DFT results

| Compound | Symmetry | observed | Theory | Result |
|---|---|---|---|---|
| Cu$_{4}$IBr$_{2}$Cl | P-42m | - | r2SCAN+rVV10 | heat of formation -0.33 eV/atom |
| Mn$_{23}$NaO$_{48}$ | Cmmm | - | r2SCAN+U | ρ 5.07 g/cm³; energy relative to competing phases 62 meV/atom; density of states at the Fermi level 0.20 per eV per atom |
| Na(HF)2F·H2O | Cc | - | HSE06 | computed energy gap 8.05 eV |
| TaCsBr$_{2}$Cl$_{4}$ | C2/c | - | G0W0 from r2SCAN, before the exciton | computed E$_{g}$ (G0W0, no excitonic correction) 4.52 eV |
| Li$_{3}$KI$_{4}$ | Pmn2$_{1}$ | - | r²SCAN | heat of formation -1.43 eV/atom |
| BiYRb$_{2}$S$_{4}$ | P2/m | - | r2SCAN+rVV10 | heat of formation -1.56 eV/atom |
| MgBa$_{3}$KSb$_{3}$ | Pm | - | HSE06 | computed direct band gap 1.35 eV; ρ 4.28 g/cm³ |
| NbTaSi | Fmmm | - | r²SCAN | ρ 10.35 g/cm³; energy relative to competing phases 23 meV/atom; atomisation energy per atom 6.97 eV/atom; density of states at the Fermi level 0.52 per eV per atom |
| VF$_{4}$ | Fdd2 | VF4 (P21/c): volume = 12.83 Å³/atom (diffraction) | r2SCAN+U+rVV10 | average volume per atom 11.9 A^3/atom |
| Pd$_{2}$RhMn$_{5}$ | I4/mmm | - | r²SCAN | shear elastic modulus 45 GPa; Young's modulus of elasticity 121 GPa |
| Zn$_{5}$Ni$_{4}$Sb$_{4}$ | P-43m | - | r²SCAN | computed energy gap 0.00 eV |
| AgCuC$_{2}$N$_{2}$ | R-3m | - | HSE06 | computed direct band gap 4.23 eV |
| NaSi$_{2}$O$_{4}$(OH)·H$_{2}$O | Fdd2 | volume = 10.89 Å³/atom (diffraction) | r²SCAN | average volume per atom 10.8 A^3/atom |
| Zr$_{2}$LuB$_{2}$ | P6$_{3}$/mmc | - | r²SCAN | magnetization M 0.21 μB per atom |
| rock-salt TiN | Fm-3m | bulk modulus = 288 GPa (rock salt (B1)) | r²SCAN | bulk elastic modulus 298 GPa |
| KHAs$_{2}$O$_{6}$ | P1 | - | HSE06 | heat of formation -1.33 eV/atom |
| SnTl$_{4}$S$_{4}$ | P2$_{1}$ | - | r²SCAN | magnetization M 0.00 μB per atom |
| KC$_{8}$Cl | P3m1 | - | r2SCAN+rVV10 | average volume per atom 14.3 A^3/atom |
| CaCdSi2O4(OH)4 | P1 | - | r2SCAN, on the structure from r2SCAN+rVV10, of the electrons alone | r2SCAN refractive index 1.719; optical birefringence from the r2SCAN functional 0.021 |
| MnPtC$_{2}$N$_{2}$ | C2/m | - | r²SCAN | magnetization M 0.00 μB per atom |
| Cd$_{2}$SrGe$_{2}$ | I4/mmm | - | r²SCAN | magnetization M 0.00 μB per atom |
| TiHf$_{2}$N$_{4}$ | Fd-3m | - | an optimally tuned hybrid (PBE-based) | tuned percentage of short-range HF exchange 16.2 %; Wannier function spread (tuning orbital) 1.83 Å² |
| AgLuTe$_{2}$ | P3m1 | - | r2SCAN+rVV10 | average volume per atom 30.5 A^3/atom |
| TaRbB$_{2}$O$_{6}$ | Cm | - | PBE | average volume per atom 14.8 A^3/atom |
| Na3Li4Cu2Cl11 | P-1 | - | r²SCAN | average volume per atom 21.3 A^3/atom |
| 4H-SnS$_{2}$ | P6$_{3}$mc | SnS2 (P-3m1): cohesive energy = 3.49 eV per atom (heats of formation); SnS2 (α): density = 4.5 g/cm³ | r2SCAN+rVV10 | ρ 4.38 g/cm³; energy relative to competing phases -86 meV/atom; atomisation energy per atom 3.73 eV/atom |
| VLuF$_{6}$ | Imma | - | r2SCAN+U | heat of formation -3.74 eV/atom |
| Na2LiPb | P4/nmm | - | r²SCAN | ρ 4.33 g/cm³; energy relative to competing phases 20 meV/atom; atomisation energy per atom 1.90 eV/atom; density of states at the Fermi level 0.44 per eV per atom |
| Li3SrTaO5 | P-1 | - | r²SCAN | average volume per atom 11.8 A^3/atom |
| Mg3Cd4Pb5 | P4/mmm | - | r²SCAN | heat of formation -0.03 eV/atom |
| L12 Pd$_{3}$Y(110) surface | Pm-3m | - | r²SCAN | E$_{surf}$ 1.63 J/m2 |
| Mn$_{2}$ThB$_{6}$ | Immm | - | r²SCAN | average volume per atom 9.4 A^3/atom |